{"compound": "InAlO3", "space_group": "Imma, #74", "system": "N at the O position (N_O) (3-fold site), 8.33% N", "method": "HSE06@PBE", "calculated maximum gap around the Fermi energy [eV]": 2.497, "calculated HOMO-LUMO energy gap ΔEHL [eV]": 2.497, "M_tot per cell [μB]": 1, "max. atomic spin moment ms [μB]": 0.281}
{"compound": "CsRbMnHgF6", "space_group": "F-43m", "method": "DFT (PBEsol)", "volume [A^3/atom]": 19.8}
{"compound": "MnBiSbTe4", "space_group": "R3m, #160", "system": "2D slab, 2 layers", "method": "PBE+D3(BJ)", "cleavage energy Ecl [J/m²]": 0.46}
{"compound": "Ga4TeSe3", "space_group": "Cm, #8", "system": "2D slab, 1 layer", "method": "PBE+D3(BJ)", "remark": "doubtful", "ionization energy [eV]": 5.62}
{"compound": "BiSbTe3", "space_group": "R3m, #160", "system": "2D slab, 2 layers", "method": "PBE+D3(BJ)", "mean NN distance [angstrom]": 3.056, "thickness excluding van der Waals radii [angstrom]": 17.54, "mean layer spacing [angstrom]": 10.07}
{"compound": "TiGeSi", "space_group": "C2/c, #15", "method": "DFT (r2SCAN)", "remark": "doubtful: it includes the strain energy of another functional's geometry", "ΔHf [eV per atom]": -0.44}
{"compound": "Zr2W2C3", "space_group": "R3m, #160", "system": "vanadium at the W position (site 1 of 2), 1 in 8", "method": "DFT (PBEsol)", "lattice parameter a [angstrom]": 3.145, "cell parameter along the c axis [angstrom]": 30.36, "average distance from the dopant site to its 3 nearest neighbors [angstrom]": 2.041, "relative change in volume per atom [%]": -0.421}
{"compound": "PbGeS3", "space_group": "P21/c, #14", "system": "2D slab, 2 layers", "method": "DFT (LDA)", "ionization energy [eV]": 6.10}
{"compound": "fluorite-type Al2Cu(110) surface", "system": "10.1 Å film", "method": "DFT (PBEsol)", "mean NN distance [angstrom]": 2.476, "film thickness (nucleus to nucleus) [angstrom]": 8.132, "shortest interatomic distance [angstrom]": 2.469}
{"compound": "Zn3CdS3Se", "space_group": "Cm, #8", "method": "PET-OMAD-S (machine-learned potential)", "bulk elastic modulus [GPa]": 67}
{"compound": "HfWO4", "space_group": "P21", "system": "(100) surface, 9.8 Å film", "method": "hybrid DFT (HSE06)", "EA [eV]": 4.16}
{"compound": "ZnTe(110) surface", "system": "13.1 Å film", "method": "DFT (PBE)", "ionization energy [eV]": 5.19, "expt.": "ionisation energy 5.75 eV ((110) face)"}